Calculated properties

hexagonal Ta3AlO6 (P6_322) by HSE06 => calculated band gap 2.27 eV
monoclinic FeCaSbO5(110) surface (C2/c) by r²SCAN+U => ionization potential 6.22 eV
Sc3VO6 (R-3) by r²SCAN+U with independent particles and r²SCAN+U's gap => spread of the onset of absorption between polarisations 0.02 eV, electronic permittivity by independent particles 4.62, absorption coefficient at 589 nm 0.09 per μm, limiting solar efficiency of a film 30 nm thick 1.0 %
orthorhombic Mn3GeO8 (Cmmm) by mBJ => calculated band gap in mBJ 1.92 eV
rhombohedral CuBiTeSe (R3m) by r2SCAN (remark: without spin-orbit coupling) => calculated band gap 0.27 eV
cubic Cd3Ag(311) surface (Fm-3m) by r2SCAN (remark: perhaps lowered by a distortion) => surface energy 0.54 J/m2
monoclinic Al2ReMo2Nb3 (C2) by r2SCAN => formation energy -0.31 eV/atom
rhombohedral NO4SF (R3m) by HSE06 => calculated least direct gap 2.37 eV
alpha-Si3N4 by HSE06 => calculated least direct gap 6.21 eV, density 3.19 g/cm³, energy above competing phases -509 meV/atom [measured: optical gap 5.6 eV (powder, diffuse reflectance edge), density 3.18 g/cm³ (α, x-ray diffraction)]
Ba2NbO4 (I4/mmm) by r2SCAN => least plasma energy over polarisations 0.42 eV, ratio of the second-greatest to the greatest of the three principal plasma energies 1, share of sunlight that a flat surface absorbs 70 %, transmittance of daylight through a film 10 nm thick 96 %, plasmonic quality −ε1/ε2 at 633 nm 0.00, reflectance at 633 nm 5 %
orthorhombic BaTe2O6(110) surface (Cmcm) by r²SCAN+rVV10 => ionization potential 6.11 eV
rhombohedral Sn4Sr3S5 (R-3m), start: r²SCAN by G0W0@r²SCAN => least direct gap by G0W0 from r2SCAN 0.79 eV, excess of the least direct gap over the band gap by G0W0 from r2SCAN 0.00 eV
trigonal VTaTiC3 (P3m1) by r2SCAN => formation energy -0.74 eV/atom
Hf8C3N4 (C2/m) by r2SCAN => volume 12.7 Å³/atom
Li2Cd3GeTe3Se2S (P1), (010) surface by r²SCAN+rVV10 => surface energy 0.36 J/m2
wurtzite Ge0.5Si0.5(10-10) surface by r2SCAN => surface energy 1.15 J/m2
trigonal TiCaSiF2 (P3m1) by r2SCAN (remark: without LO-TO splitting) => highest zone-center phonon 371 cm-1
YAlO3 (Pnma) by r²SCAN, quasi-harmonic to first order => mean linear thermal expansion at 300 K by r2SCAN 6.9 10⁻⁶/K, mean linear thermal expansion from 300 to 1000 K by r2SCAN 8.7 10⁻⁶/K, mean Grüneisen parameter at 300 K by r2SCAN 1.44, thermal pressure coefficient at 300 K by r2SCAN 4.23 MPa/K [measured: linear thermal expansion coefficient 8.2 10⁻⁶/K]
triclinic Zr3Lu4O12 (P-1) by r2SCAN => density 8.00 g/cm³, energy above competing phases -18 meV/atom, cohesive energy 7.43 eV/atom
trigonal PtB(01-11) surface (P-3m1) by r2SCAN => surface energy 1.58 J/m2
tetragonal ordered Ga0.2Al0.8As (I-4) by HSE06 => calculated least direct gap 2.53 eV, calculated band gap with spin-orbit coupling 1.98 eV, density 4.00 g/cm³, energy above competing phases 2 meV/atom
tetragonal Pd2BaO3(101) surface (I4_1/amd) by r2SCAN (remark: may be polar) => surface energy 1.23 J/m2
cristobalite-type BPO4, temperature: 300 by r²SCAN+rVV10 => lattice thermal conductivity in its best direction at 300 K by the Boltzmann equation in r2SCAN 60.14 W/(m K), mean lattice thermal conductivity with one isotope of each element at 300 K by the Boltzmann equation in r2SCAN 58.20 W/(m K), share of the heat-carrying phonons' scattering that is by four-phonon collisions at 300 K by the Boltzmann equation in r2SCAN 7.6 %, free path beyond which half of the heat is carried at 300 K by the Boltzmann equation in r2SCAN 56.0 nm, lattice thermal conductivity along a at 300 K by the Boltzmann equation in r2SCAN 60.14 W/(m K), lattice thermal conductivity along b at 300 K by the Boltzmann equation in r2SCAN 60.14 W/(m K)
MnCeO3 perovskite (Pnma) by r2SCAN => formation energy -2.98 eV/atom